* Zr2NS (P4/mmm): MS2 density of states within about 0.2 eV of the Fermi level 0.516 states/eV per atom, mean Fermi velocity 8.041 10⁵ m/s
* TaVN2 (P-6m2): RPBE (remark: doubtful) density of states within about 0.2 eV of the Fermi level 0.082 states/eV per atom
* Sn4SiGe3 (Cm), ε_biax = -3% in the (001) plane: PW91 density of states within about 0.2 eV of the Fermi level 0.120 states/eV per atom, energy relative to the unstrained cell 16.06 meV/atom, mean in-plane stress, positive in tension -2.987 GPa
* ScBi2FeO6 (C2/m): DFT-r2SCAN density of states within about 0.2 eV of the Fermi level 0.085 states/eV per atom, spin polarisation near the Fermi level 25.52 %, largest spin moment on one atom 4.096 μB
* cubic perovskite SrNbO3 (Pm-3m): optB88-vdW (remark: doubtful) density of states within about 0.2 eV of the Fermi level 0.251 states/eV per atom
* rocksalt tantalum monocarbide (Fm-3m), uniaxial strain ε = +2% along [111]: DFT (LDA) density of states within about 0.2 eV of the Fermi level 0.328 states/eV per atom, mean Fermi velocity 9.185 10⁵ m/s
* YHf2Nb (Pmm2), using the ScHf2Nb cell parameters: DFT-PBE density of states within about 0.2 eV of the Fermi level 0.978 states/eV per atom, mean Fermi velocity 2.790 10⁵ m/s
* GeBiGaSe4 (I-4m2): DFT-PBE density of states within about 0.2 eV of the Fermi level 0.292 states/eV per atom
* B2 CoFe: DFT-PBE density of states within about 0.2 eV of the Fermi level 0.693 states/eV per atom, spin polarisation near the Fermi level -57.53 %, largest spin moment on one atom 2.794 μB [measured: ordered moment 2.9 μB (for Fe, ordered alloy, neutron diffraction and magnetometer)]
* AgIn (Pm), ε_biax = +0.8% in the (001) plane: DFT (LDA) density of states within about 0.2 eV of the Fermi level 0.314 states/eV per atom
* AlBNP (Cm): TPSS density of states within about 0.2 eV of the Fermi level 0.128 states/eV per atom
* Ti4MoN5 (C2/m), ε_biax = -3% in the (001) plane: DFT-PBE density of states within about 0.2 eV of the Fermi level 0.363 states/eV per atom
* SrHg2As2 (I4/mmm): DFT-PBEsol density of states within about 0.2 eV of the Fermi level 0.396 states/eV per atom
* cubic Mn3Ga (Fm-3m): DFT-PBEsol (remark: not the ground state) density of states within about 0.2 eV of the Fermi level 1.366 states/eV per atom, mean Fermi velocity 1.431 10⁵ m/s, spin polarisation near the Fermi level 15.26 %, largest spin moment on one atom 1.280 μB [measured: Mn3Ga (I4/mmm): ordered moment 3 μB (powder, for Mn, neutron diffraction)]
* WSiC2 (P3m1): PBEsol+SOC density of states within about 0.2 eV of the Fermi level 0.257 states/eV per atom, mean Fermi velocity 4.619 10⁵ m/s
* Pd4GeSi3 (Pm): DFT-PBE density of states within about 0.2 eV of the Fermi level 0.280 states/eV per atom